Simulation summary

In the lab, AlN (P63mc) shows a band gap of 6.0 eV (direct). With GW (G₀W₀@PBE), we obtain for rock-salt aluminum nitride a computed VBM–CBM gap of 6.0 eV.
As measured, unstrained SiC (6H, P63mc) has a band gap of 2.9 eV. Calculations on 19H-silicon carbide (P3m1) (biaxially strained by +1% in the (10-10) plane) with HSE06@PBE yield a computed VBM–CBM gap of 2.8 eV.
Experiment gives Ti2AlC (MAX phase, P63/mmc) at ambient pressure a band gap of 0 eV (a metal, no gap). With DFT-LDA, we obtain for Ti2AlC MAX phase (P63/mmc) (at a pressure of 3 GPa) a computed VBM–CBM gap of 0.0 eV.
Calculations on Li2PbMgP2O8 (P-3) (+0.8% uniaxial strain along [11-20]) with HSE06@PBE yield a computed VBM–CBM gap of 6.4 eV.
Calculations on Hf2NbTi2C5 (R3m) (biaxially strained by +0.75% in the (0001) plane) with DFT (PBE) yield a computed VBM–CBM gap of 0.0 eV.
Calculations on ScAlAs2 (P3m1) with GW (G₀W₀@PBE) yield a computed VBM–CBM gap of 2.3 eV.
With DFT (PBEsol), we obtain for Mg4H7F (Amm2) (-1% [010] uniaxial strain) a computed VBM–CBM gap of 3.7 eV.
When unstrained TiO2 (anatase, I41/amd) is measured, the band gap is 3.2 eV. Calculations on anatase (titania) (biaxially strained by -1% in the (110) plane) with GW (G₀W₀@PBE) yield a computed VBM–CBM gap of 3.5 eV.
Calculations on ScInAlN3 (P-3m1) with r2SCAN meta-GGA yield a computed VBM–CBM gap of 1.4 eV.
With DFT (PBEsol), we obtain for δ′-LiAl3 (Pm-3m) (+4.5% shear strain between [001] and [110]) a computed VBM–CBM gap of 0.0 eV.
As measured, Cs2O (R-3m) has a band gap of 2.0 eV (n-type). With r2SCAN meta-GGA, we obtain for cesium monoxide (R-3m) (biaxially strained by -1% in the (0001) plane) a computed VBM–CBM gap of 0.8 eV.
With DFT (PBE), we obtain for KAuBr2 (P-3m1) (cell parameters taken from KTlBr2) a computed VBM–CBM gap of 0.8 eV.
Calculations on lutetium tantalate (P-4m2) (at a pressure of 6 GPa) with PBE0@PBE yield a computed VBM–CBM gap of 5.2 eV.
With DFT-LDA, we obtain for Cd6SSe5 (Cm) a computed VBM–CBM gap of 0.5 eV.
As measured, InP (P63mc) has a band gap of 1.42 eV (nanostructure, 300 K, photoluminescence). With AM05, we obtain for indium(III) phosphide (P63mc) (cell parameters taken from InAs) (remark: doubtful: the gap is so narrow that the bands may be crossed or inverted) a computed VBM–CBM gap of 0.1 eV.
With DFT-LDA, we obtain for Ti3Pt3Ge2Si (P3m1) (+1% biaxial strain in the (0001) plane) a computed VBM–CBM gap of 0.8 eV.
Calculations on ScAlGaN3 (C2/c) with r2SCAN meta-GGA yield a computed VBM–CBM gap of 2.4 eV.
Experiment gives unstrained BaTiO3 (tetragonal, P4mm) a band gap of 3.26 eV (298 K). With GW (G₀W₀@LDA), we obtain for rhombohedral BaTiO3 (R3m) (+0.8% uniaxial strain along [0001]) a computed VBM–CBM gap of 4.1 eV.
With DFT (PBE), we obtain for In3P2As (Cm) (biaxially strained by -3% in the (001) plane) a computed VBM–CBM gap of 0.2 eV.
With DFT (PBEsol), we obtain for Sn2STe (P4/nmm) (at a pressure of 3 GPa) a computed VBM–CBM gap of 0.0 eV.
Calculations on PbVO2S (P4/mmm) with DFT (PBE) yield a computed VBM–CBM gap of 0.0 eV.
With DFT (PBE), we obtain for Pb2CdF6 (I4/mmm) a computed VBM–CBM gap of 3.4 eV.
With r²SCAN+rVV10, we obtain for GeIn2STe3 (R3m) a computed VBM–CBM gap of 0.0 eV.
With GW (G₀W₀@PBE), we obtain for ScYAl2O6 (Imm2) a computed VBM–CBM gap of 6.1 eV.
With r²SCAN+D3(BJ), we obtain for InB3N4 (C2/m) a computed VBM–CBM gap of 0.0 eV.
With DFT (PBE), we obtain for Sr10As5ClBr4 (R-3m) (cell parameters taken from Ba10As5ClBr4) a computed VBM–CBM gap of 1.2 eV.
Calculations on ZrW2Mo (P2/m) (sheared by +4.5% between the [001] and [010] axes) with RPBE yield a computed VBM–CBM gap of 0.0 eV.
Calculations on a sheet of InSbS3 with DFT (PBEsol) yield a computed VBM–CBM gap of 1.4 eV.
With HSE06@PBE, we obtain for Be2ZnF6 (C222) (+2.4% biaxial strain in the (001) plane) a computed VBM–CBM gap of 8.4 eV.
Calculations on Cd4MgZnSe2Te4 (P3m1) with HSE06@PBE yield a computed VBM–CBM gap of 1.3 eV.
With vdW-DF, we obtain for TiPt3S6Se2 (P3m1) (+1.2% biaxial strain in the (0001) plane) a computed VBM–CBM gap of 0.0 eV.
With r2SCAN meta-GGA, we obtain for CdZn2S3 (P3m1) (biaxially strained by -1.2% in the (0001) plane) a computed VBM–CBM gap of 1.8 eV.